First-principles data

When In2AlBN4 [Cm, monoclinic] is calculated with DFT (r2SCAN), the V/N is 11.5 Å^3/atom.
We ran vdW-DF-cx on Au3In2 [P-3m1, trigonal] (+2.4% biaxial strain in the (0001) plane) and found that its DOS within ~0.2 eV of EF is 0.295 states/eV per atom.
We ran DFT (r2SCAN) on VMoN2 [P4/mmm, tetragonal] (remark: doubtful) and found that its DOS within ~0.2 eV of EF is 0.568 states/eV per atom, its Fermi velocity averaged over the Fermi surface is 3.900 10⁵ m/s, its near-EF spin polarization is -9.04 % and its maximum spin magnetic moment on a single atom is 1.381 Bohr magnetons.
When 2H-SiC [P63mc, hexagonal] (-1.5% biaxial strain in the (0001) plane) is calculated with DFT (LDA) (remark: without LO-TO splitting), the top zone-centre optical mode is 866 1/cm. In experiments on unstrained SiC (3-layer polytype, F-43m), the highest zone-centre phonon is 795 cm⁻¹ (Raman).
When Co3Ni2Si10 [C2/m, monoclinic] is calculated with DFT-PBE (remark: doubtful: it includes the strain energy of another functional's geometry), the formation energy per atom is -0.41 eV/atom.
When Ga3N2P [P3m1, trigonal] (-1% biaxial strain in the (0001) plane) is calculated with DFT-PBE, the DOS within ~0.4 eV of EF is 0.059 states/eV per atom, the strain energy Es is 2.550 meV per atom and the mean in-plane stress σ∥ (positive = tensile) is -2.593 GPa.
We ran PET-MAD-S 1.6+D3(BJ) (machine-learned potential) on Janus SnSSe [P3m1] and found that its incompressibility is 38 GPa.
We ran DFT-PBE on rock-salt BaTe [Fm-3m] (-1.2% uniaxial strain along [001]) and found that its wavenumber of the lowest-lying optical phonon at the Brillouin zone centre (negative if imaginary) is 86.63 1/cm, its ε∞ (isotropic average) is 6.019 and its long-wavelength index of refraction (isotropic average) is 2.453. In experiments on unstrained BaTe (cubic, Fm-3m), the refractive index is 2.44 (at 589 nm, 298 K). In experiments on unstrained BaTe (rock-salt, Fm-3m), the electronic permittivity is 5.66.